First-principles data

AgS4Sc5Se4 [Imm2, #44] by r2SCAN meta-GGA (remark: doubtful: two programs disagree under PBEsol) -> direction-averaged hole mass mh (harmonic mean) 0.789 m_0
Ag4CaLaMg2 [R-3m, #166], neutral Ag vacancy (14-fold site), supercell size: 32 atoms by vdW-DF2 -> D(E) averaged from about 0.4 eV below to about 0.4 eV above EF 0.601 states/eV per atom
Cl3In, nanosheet by HSEsol -> electron affinity 3.6 eV
Au12InMg3 [P4/mmm, #123], neutral Au-on-Mg antisite (site 1 of 2), 32-atom supercell, elemental reference states by r2SCAN meta-GGA -> E_f 1.5 eV
FePt2Ti [I4/mmm, #139] by PET-OMat-S (machine-learned potential) -> frequency of the lowest Γ-point optical mode (negative values denote imaginary frequencies) 94.19 1/cm
ScMnNi4 [F-43m], Cu substituting for Ni, 1 in 16 by HSE06 hybrid DFT -> D(E) averaged from about 0.4 eV below to about 0.4 eV above EF 0.462 states/eV per atom, degree of spin polarisation around EF -38.14 %, cell spin magnetic moment 22.5 Bohr magnetons, max. atomic spin moment ms 4.342 Bohr magnetons
Fe2Pd8Au [C2/m] by r2SCAN meta-GGA -> D(E) averaged from about 0.4 eV below to about 0.4 eV above EF 0.664 states/eV per atom, degree of spin polarisation around EF -46.90 %, max. atomic spin moment ms 3.561 Bohr magnetons
FrCuO2 [Cmcm], (100) surface, 8.2 Å film by DFT (PBEsol) -> specific surface energy 0.2 J/m2
orthorhombic GaLaO3 [Pnma, #62], La-site Er, 1 out of 8 by DFT (PBEsol) (remark: doubtful) -> substitution energy E_sub 0.7 eV
O4TaY [Pmn2_1, #31] by DFT (PBEsol) -> atomic volume 13 Å^3/atom [experiment: O4TaY (P2/c): volume = 12.22 Å³/atom (diffraction)]
Ca2Pd6Sb3 [P31m, #157], Sb-site Bi, 1 out of 9 by r2SCAN+SOC -> D(E) averaged from about 0.4 eV below to about 0.4 eV above EF 0.360 states/eV per atom
Heusler HfCu2Al [Fm-3m], neutral Al vacancy, 32-atom cell by DFT (PBEsol) -> D(E) averaged from about 0.4 eV below to about 0.4 eV above EF 0.322 states/eV per atom
Zr2TiMo3N6 [P312] by r2SCAN-L -> D(E) averaged from about 0.4 eV below to about 0.4 eV above EF 0.356 states/eV per atom
Al8EuFe4 [I4/mmm, #139] by HSE06 hybrid DFT -> D(E) averaged from about 0.4 eV below to about 0.4 eV above EF 0.287 states/eV per atom, degree of spin polarisation around EF -17.61 %, max. atomic spin moment ms 6.805 Bohr magnetons
LaO12Sb5 [R-3m, #166], La-site Sm, 1 out of 4 by r2SCAN meta-GGA -> cell spin magnetic moment 5 Bohr magnetons, max. atomic spin moment ms 5.051 Bohr magnetons
Co8Sc3Zr [R3m, #160], neutral Co vacancy (site 2 of 4), supercell size: 36 atoms by AM05 (remark: doubtful: the cells may be in different spin or electronic states, so their differences needn't come from the stated change) -> D(E) averaged from about 0.4 eV below to about 0.4 eV above EF 1.301 states/eV per atom
Nb5Pd4As4 [I4/m], (110) surface, 7.4 Å film by DFT (PBEsol) -> D(E) averaged from about 0.2 eV below to about 0.2 eV above EF 0.459 states/eV per atom
Ag2SnBiTe4 [P2/m] by SG4 -> D(E) averaged from about 0.4 eV below to about 0.4 eV above EF 0.340 states/eV per atom
CsK2O8P2Sc [P-3m1, #164], K-site Sr, 1 out of 4 by HSE06 hybrid DFT (remark: doubtful: the moment doesn't fit the electron count, so bands are partly filled on this k-mesh) -> calculated maximum gap around the Fermi energy 5.551 eV, calculated energy gap between occupied and unoccupied states 0.000 eV, cell spin magnetic moment 0.799 Bohr magnetons, max. atomic spin moment ms 0.433 Bohr magnetons
SiTe, Si-site Ga in a sheet, 1 out of 18 by DFT (PBEsol) (remark: doubtful) -> substitution energy E_sub -0.3 eV
YCuF6 [R-3], Ag substituting for Cu, 1 in 4 by LDA+U -> cell spin magnetic moment 5.98 Bohr magnetons, max. atomic spin moment ms 1.133 Bohr magnetons
CsLaCdTe3 [Cmcm] by AM05 -> calculated maximum gap around the Fermi energy 1.732 eV, calculated energy gap between occupied and unoccupied states 1.732 eV
CGaTi2 [R-3m, #166], (11-20) face, 6.1 Å slab by DFT-LDA (remark: doubtful: it includes the strain energy of another functional's geometry) -> specific surface energy 2.8 J/m2
As2CdMgO2Y2 [P-4m2, #115] by DFT-LDA -> electron band mass 1.17 m_0